Calculated properties

Crystal  Space group  System  Functional  Remark  Cell volume per atom [A^3/atom]  observed
tetragonal Cu2MgNd2  P4/mbm  -2.4% (001) biaxial strain  PBEsol  -  21.9  unstrained Cu2MgNd2 (P4/mbm): volume 23.26 Å³/atom (diffraction)
orthorhombic ordered Sn0.5Ge0.5S  Pmn21  -  vdW-DF  -  26.7  -
tetragonal ordered Sc0.5In0.5N  I41/amd  -  PET-MAD-S 1.6+D3(BJ) (machine-learned potential)  -  11.8  -
NiAu2InSn  P3m1  at 4.5 GPa  LAK  -  20.2  -
tetragonal FeMnNi5Pt  P4/mmm  -  PET-OMat-S (machine-learned potential)  -  11.8  -
monoclinic O6Sr2TeZn  C2/m  -  PET-MAD-S 1.6+D3(BJ) (machine-learned potential)  -  12.5  -
AgNbO3  Fd-3m  -  PBE  -  14.5  AgNbO3 (Pbcm): volume 12.15 Å³/atom (292 K, diffraction)
orthorhombic ordered Ba0.5Sr0.5TiO3  Amm2  +1.5% (001) biaxial strain  rigid-ion Morse (force field)  doubtful  12.6  -
trigonal MoN6Ti2V3  P3m1  at p = 15 GPa  MACE-MPA-0 (machine-learned potential)  -  8.8  -
hexagonal CaMnN2  P63/mmc  +1.5% (11-20) biaxial strain  PET-OMat-S (machine-learned potential)  -  11.2  -
rhombohedral ordered ZnS0.5Se0.5  R3m  -  PET-MAD-S 1.6 (machine-learned potential)  -  21.1  -
orthorhombic NbRu3Si3Zr2  Amm2  -  LDA  -  15.0  -
trigonal ordered W0.5Mo0.5SSe  P3m1  +3% (0001) biaxial strain  PBE+D3(BJ)  -  19.4  -
Ru3Co2Al5  P2/m  +1.5% uniaxial strain along [100]  SevenNet-0 (machine-learned potential)  -  13.0  -
FeSi-type ruthenium monosilicide  -  -  PBEsol  -  12.9  -
tetragonal Ni6SbTe2  I4mm  -  PBE  -  15.5  -